Calculated properties

[TPSS] monoclinic Li₅In₃O₄ (space group C2/m) (remark: doubtful: it includes the strain energy of another functional's geometry): ΔH_f = -1.19 eV/atom
[PET-MAD-S 1.6 (machine-learned potential)] orthorhombic NbLaSi₂ (space group Pmn2₁): bulk modulus = 103 GPa
[MS2] CsCl-type TlI (remark: without LO-TO splitting): highest Γ-point phonon frequency = 28 cm-1 [experiment: zone-centre TO phonon = 53 cm⁻¹ (CsCl type, infrared absorption)]
[PET-OMat-S (machine-learned potential)] orthorhombic CuAgS (space group Cmcm), biaxially strained by +1.5% in the (001) plane (remark: without LO-TO splitting): highest Γ-point phonon frequency = 305 cm-1
[PBE+D3(BJ)] GeOS (space group P4/nmm): mean density of states in a window of roughly ±0.2 eV centred on E_F = 0.536 states/eV per atom
[HSE] orthorhombic TiZrBa₂O₆ (space group Pmm2): calculated energy band gap = 3.89 eV [experiment: TiZrBa2O6 (alloy, Pm-3m): band gap = 3.3 eV (diffuse reflectance)]
[B3LYP] tetragonal In₂CdSe₄ (space group I4̄2m), under an applied pressure of 4.5 GPa: calculated lowest direct bandgap = 1.840 eV [experiment: In2CdSe4 (β) at ambient pressure: smallest direct gap = 1.49 eV (300 K, absorption)]
[GGA-PBEsol] orthorhombic In₂ClBr (space group Amm2): hole effective mass m_h* harmonically averaged over directions = 0.263 mₑ
[GGA-PBE] cubic HfNiF₆ (space group Fm3̄m) (remark: without LO-TO splitting): highest Γ-point phonon frequency = 659 cm-1
[MACE-MPA-0 (machine-learned potential)] monoclinic Cu₂Au₃Pd₂Si₃ (space group P2/m), +1.6% axial strain along [010] at fixed cross-section: strain energy = 1.740 meV/atom, uniaxial stress σ (positive in tension) = 2.119 GPa
[GGA-PBE] monoclinic PdCoGeSi (space group Pm): ΔH_f = -0.38 eV/atom
[rVV10] hexagonal CuBi (space group P6₃/mmc): mean density of states in a window of roughly ±0.2 eV centred on E_F = 0.429 states/eV per atom, avg. Fermi velocity v_F = 8.372 10⁵ m/s
[r²SCAN] Sn₂Hf₂S₃Se₅, 2D form: CBM depth below vacuum = 5.10 eV
[r²SCAN] monoclinic GeSiO₄ (space group P2₁) (remark: doubtful): hole effective mass m_h* harmonically averaged over directions = 3.563 mₑ
[SevenNet-0 (machine-learned potential)] orthorhombic Mo₃VGe₄Si₄ (space group Imm2) (remark: without LO-TO splitting): highest Γ-point phonon frequency = 295 cm-1
[GW (G0W0 from LDA)] wurtzite AlN (space group P63mc): calculated energy band gap = 6.04 eV [experiment: band gap = 6.2 eV (2H, direct)]
[GGA-PBE] rhombohedral HfSc₂BaO₆ (space group R32) (remark: doubtful): hole effective mass m_h* harmonically averaged over directions = 0.966 mₑ
[BLYP] WAsBr, sheet, +0.5% biaxial strain in its plane: frequency of the lowest Γ-point optical mode (negative values denote imaginary frequencies) = 121.8 cm-1
[PBEsol+D3(BJ)] hexagonal HgS (space group P6₃mc), biaxially strained by +1.5% in the (0001) plane: mean atomic volume = 25.1 Å³ per atom [experiment: unstrained HgS (F-43m): volume = 25.05 Å³/atom (diffraction)]
[GGA-PBE] monoclinic W₃Nb₃C₅ (space group Cm), +1.6% [100] uniaxial strain: mean density of states in a window of roughly ±0.4 eV centred on E_F = 0.414 states/eV per atom, strain energy = 2.939 meV/atom, uniaxial stress σ (positive in tension) = 5.317 GPa
[r²SCAN] C54 TiSi₂ (space group Fddd), under an applied pressure of 5 GPa: mean density of states in a window of roughly ±0.2 eV centred on E_F = 0.333 states/eV per atom
[GGA-PBE] CuAu-I ordered GaInAs₂, -1.5% [110] uniaxial strain: strain energy = 1.027 meV/atom, uniaxial stress σ (positive in tension) = -0.794 GPa
[HSE06@PBE] LiAlSn2O6 (space group R3), +1.2% biaxial strain in the (0001) plane: calculated energy band gap = 4.04 eV
[GGA-PBE] tetragonal Be₂TeS (space group P4̄m2): mass per unit volume = 4.008 g/cm³, ⟨d_NN⟩ = 2.238 Å, unit-cell parameter a = 3.739 Å, c-axis lattice parameter = 5.265 Å, ⟨d_NN⟩ (Be site, 4-fold coordination) = 2.292 Å
[GGA-PBEsol] Cd2AsH (space group P4/mmm): calculated energy band gap = 0.00 eV
[LDA] trigonal PdCo₂ (space group P3̄m1): magnetic moment = 1.21 μ_B/atom
[GGA-PBE] rhombohedral GaBAsSb (space group R3m): avg. Fermi velocity v_F = 8.981 10⁵ m/s, elastic constant C11 = 139.8 GPa, elastic constant C12 = 58.29 GPa, elastic constant C13 = 17.86 GPa, elastic constant C33 = 65.63 GPa, elastic constant C44 = -4.19 GPa
[GGA-PBE] MoWS₄, 2D form, using the WMoSe₄ cell parameters: ⟨d_NN⟩ = 2.443 Å, z_max − z_min of the atomic positions = 3.052 Å, ⟨d_NN⟩ (S site, 3-fold coordination) = 2.449 Å
[r²SCAN] W₃MoSe₆Te₂, 2D form: calculated lowest direct bandgap = 1.530 eV
[r²SCAN] wurtzite GaP: calculated lowest direct bandgap = 1.739 eV [experiment: GaP (wurtzite, P63mc): band gap = 2.13 eV (nanostructure, 4 K)]
[GGA-PBE] GaSb: G_Hill = 28.60 GPa, aggregate Young's modulus Y (VRH) = 70.74 GPa, elastic constant C11 = 72.02 GPa, elastic constant C12 = 31.21 GPa, elastic constant C44 = 35.85 GPa, Hill-averaged Poisson ratio = 0.237 [experiment: shear modulus = 34 GPa (polycrystal, 298 K), Young's modulus = 76 GPa (cubic, 298 K), C11 = 88.5 GPa (single crystal, 298 K, adiabatic), C12 = 40.33 GPa (cubic, single crystal, 298 K), C44 = 43.3 GPa (single crystal, 298 K, adiabatic), Poisson's ratio = 0.3 (sphalerite)]
[vdW-DF] tetragonal Zn₄PbSe₅ (space group I4/mmm), under an applied pressure of 2 GPa: mean density of states in a window of roughly ±0.2 eV centred on E_F = 0.146 states/eV per atom